Compound & Space group & Case & experimental value & Method & Calculated electronic band gap [eV] \\
\hline
PdMoNb$_6$ & Cmmm & - & - & HSE06 & 0.00 \\
CuPd$_6$Nb & Amm2 & +2% (010) biaxial strain & - & HSE06 & 0.00 \\
lutetium sulfide & Pnma & lattice parameters set to Sb$_2$S$_3$ values & unstrained Lu2S3 (R-3c): band gap = 3.2 eV & HSE06+D3(BJ) & 2.49 \\
NbTa$_3$O$_6$ & P$\bar{1}$ & uniaxially strained by +2.4% along [100] & - & r2SCANh & 0.97 \\
Bi$_4$Sr$_4$K$_2$RbCs & I4mm & +0.8% (001) biaxial strain & - & HSE06 & 1.08 \\
C$_4$H$_6$I$_2$N$_2$Zn & Cmcm & at a pressure of 4 GPa & - & HSE06+D3(BJ) & 4.54 \\
In$_2$Au$_4$SbBi & Cmme & - & - & HSE06 & 0.00 \\
Pb$_5$Sn$_2$Si & Pmm2 & - & - & PBEsol & 0.00 \\
AlPtCoTi & Pmma & +1.5% strain along the [010] axis, no transverse cell relaxation & - & vdW-DF-C09 & 0.00 \\
C$_{10}$H$_6$Al$_2$F$_4$N$_4$ & C2/m & - & - & SCAN0 & 5.80 \\
cobalt disilicide & I4/mcm & - & - & PBEsol & 0.00 \\
C$_5$FeSe$_5$ & C2/c & - & - & HSE06 & 2.26 \\
Zr2NiSbP & P63/mmc & +1.2% biaxial strain in the (0001) plane & - & r2SCAN & 0.00 \\
C3H4I2O2 & P21/c & at 1 GPa & - & DD-RSH-CAM & 5.30 \\
zinc-blende gallium nitride & F$\bar{4}$3m & uniaxially strained by -0.8% along [110] & unstrained GaN (cubic, F-43m): band gap = 3.3 eV & HSE06 & 3.05 \\
ZnBa$_2$F$_6$ & I4/mmm & -2% (110) biaxial strain & - & AM05 & 5.21 \\
cubic TaSrO$_3$ & - & - & - & v2-sregTM & 0.00 \\
C$_4$Cl$_6$ & C2/m & at a pressure of 3 GPa & - & HSE06+D3 & 5.30 \\
KNaPo & P4/nmm & - & - & r2SCAN & 1.82 \\
alpha-silver antimony sulfide & C2/c & initialized in the C2/c phase & band gap = 1.7 eV (miargyrite) & r2SCAN & 1.58 \\
TaPb$_2$ScO$_6$ & I4/m & - & - & PBE0-1/3 & 5.06 \\
Rh$_2$NpSi$_2$ & I4/mmm & - & - & HSE12 & 0.00 \\
SnNbTiHf & P4mm & -0.8% (001) biaxial strain & - & r2SCAN+SOC & 0.00 \\
Sc2CoCGe & C2/m & - & - & HSE06 & 0.00 \\